DFT results

MS2 gives the (100) surface of Ga3As2Sb (I-4m2) (6.3 Å film) a computed smallest direct gap of 0.593 eV.
DFT (PBE) predicts that ordered Ba0.5Sr0.5FI (R-3m) has a computed smallest direct gap of 2.687 eV.
DFT (PBE) predicts that the (001) surface of rock-salt CdS (Fm-3m) (5.4 Å film) has a computed smallest direct gap of 1.969 eV. Experiment gives bulk CdS (P63mc) a band gap of 2.42 eV.
DFT (PBEsol) predicts that a two-dimensional crystal of α-germanium monosulfide (thickness of 3 layers) has a computed smallest direct gap of 1.315 eV. Measurements on bulk GeS (Pnma) find a smallest direct gap of 1.7 eV (single crystal, 20 K, photoreflectance).
HSEsol gives KLaHf2O6 (Imm2) a computed smallest direct gap of 5.664 eV.
HSE06@PBE predicts that a slab model of the (110) surface of CdSe (cadmium selenide) (about 9 Å thick, with tellurium in place of the outermost selenium) has a computed smallest direct gap of 1.952 eV.
optB88-vdW predicts that the (11-20) surface of TlBiSeTe (R3m) (4.4 Å film) has a computed smallest direct gap of 1.337 eV.
DFT (PBEsol) gives a (010) slab of α-GaHO2 (thickness t = 4.5 Å) a computed smallest direct gap of 2.773 eV. Experiment gives GaHO2 (Pnma) a band gap of 5.27 eV (film).
DFT (PBE) predicts that a (001) slab of YNbO4 (yttrium niobate) (P2/c) (thickness t = 10.5 Å) has a computed smallest direct gap of 3.538 eV. As measured, bulk YNbO4 (monoclinic fergusonite, C2/c) has a band gap of 4.55 eV (powder, UV-vis diffuse reflectance).
HSE06 hybrid DFT gives zinc-blende SiGe (F-43m) a computed smallest direct gap of 2.182 eV.
DFT-LDA gives a two-dimensional crystal of MoSeTe (P-3m1) (thickness of 2 layers) a computed smallest direct gap of 1.423 eV.
PBE+D3(BJ) gives a two-dimensional crystal of As2Te3 (arsenic telluride) (C2/m) (thickness of 3 layers) a computed smallest direct gap of 0.549 eV. In the lab, bulk As2Te3 (monoclinic, C2/m) shows a band gap of 1.0 eV (0 K).